Calculated properties

formula	space group	system	method	result	measured
lithium cobalt(II) phosphate	No. 82	-	DFT (PBE)	highest spin magnetic moment among all atomic sites 2.707 Bohr magnetons	LiCoPO4 (olivine, Pnma): ordered moment = 3.35 μB (for Co)
CdZnSSe	No. 25	-	r2SCAN meta-GGA	directional harmonic mean hole mass ⟨1/m_h*⟩⁻¹ 0.323 m0	-
Y2NiO4	I4/mmm	-	MACE-MPA-0 (machine-learned potential)	single-crystal elastic constant C44 23.28 GPa; ν_VRH 0.325; polycrystalline longitudinal sound velocity 6.146 km s⁻¹; v_t (polycrystal) 3.133 km s⁻¹; θ_D^el 446.2 K	-
Pt3SSe2Te3	-	sheet	rev-vdW-DF2	formation energy per atom -0.29 eV/atom	-
rutile (titanium(IV) oxide)	-	(100) biaxial strain, ε = +1.5%	DFT (PBE)	volume per atom 10.8 Å^3/atom	unstrained TiO2 (P42/mnm): volume = 10.38 Å³/atom (diffraction)
MnBi2Se2Te2	No. 160	-	PBE+D3(BJ)	calculated bandgap energy 0.53 eV	-
Ba2ZrPbO6	No. 225	(111) biaxial strain, ε = +1.5%	PBE0@PBE	calculated bandgap energy 4.39 eV	-
Nb2AsP	No. 7	-	r2SCAN meta-GGA	volume per atom 16.7 Å^3/atom	-
Mn6RuPdN2	No. 123	(001) biaxial strain, ε = -0.75%	SevenNet-0 (machine-learned potential)	volume per atom 11.1 Å^3/atom	-
BaCaNI	No. 25	under an applied pressure of 4 GPa	DFT (PBEsol)	density of states within about 0.2 eV of the Fermi energy 0.090 states/eV per atom	-
Ta2MoCo9	No. 166	uniaxial [0001] strain of +1.6%	PET-OMat-S (machine-learned potential)	volume per atom 11.9 Å^3/atom	-
zincblende gallium monoarsenide	-	uniaxial [111] strain of -1%	DFT (PBE)	lowest optical-branch frequency at the BZ center (negative for an imaginary mode) 258.0 cm⁻¹	-